Crystal, Symmetry, Case, Functional, Remark, Result, measured
1T-SnSe₂, -, (0001)-plane biaxial strain: +1%, HSE06@PBE, -, "calculated direct gap Eg,dir 1.214 eV", "unstrained SnSe2 (CdI2 type, P-3m1): smallest direct gap 1.62 eV (single crystal, 300 K, forbidden direct transitions, optical absorption edge)"
hexagonal La₂Be₃P₄, "P6̄m2, No. 187", -, PBE+D3, -, E_f -0.6 eV atom⁻¹, -
MgZnO2, R-3m, -, rigid-ion Morse (force field), -, ΔE relative to the C2/m configuration -0.097 meV atom⁻¹, -
zinc-blende HfC, "F4̄3m, No. 216", -, LDA, -, average volume per atom 15 A^3/atom, -
orthorhombic CuSn₂CdO₄, "Pmm2, No. 25", under 6 GPa pressure, PBE+rVV10L, -, DOS within ~0.2 eV of EF 0.495 states/eV per atom, -
MgMn2Se3, Cmcm, +3% biaxial strain in the (001) plane, PBEsol, -, net magnetization 0.0 μB per atom, -
orthorhombic GaB₅N₄P₂, "Amm2, No. 38", -, r2SCAN+D3(BJ), doubtful, orientationally averaged effective hole mass (harmonic average) 0.491 m_e, -
moschelite (HgI), I4/mmm, +0.75% uniaxial strain along [100], rev-vdW-DF2, -, calculated bandgap energy 1.2 eV, "HgI (I4/mmm): band gap 2.37 eV (at 300 K, by optical absorption, on a single crystal)"
Sc2InAlO6, P-6m2, -, PBEsol, -, E_f -2.9 eV atom⁻¹, -
TiO2, P3121, +0.5% uniaxial strain along [11-20], r2SCAN, -, E_strain 0.086 meV atom⁻¹; longitudinal stress in uniaxial tension (+) or compression (−) 0.266 GPa, -
monoclinic Pt₃IrSi₄, "Pm, No. 6", -, PET-OMat-S (machine-learned potential), without LO-TO splitting, highest Γ-point phonon frequency 422 cm⁻¹, -
zinc-blende GaP, F-43m, +1% uniaxial strain along [110], LDA, without LO-TO splitting, highest Γ-point phonon frequency 368 cm⁻¹, "unstrained GaP (zincblende, F-43m): highest zone-centre phonon 365 cm⁻¹ (quoted experimental phonon frequency)"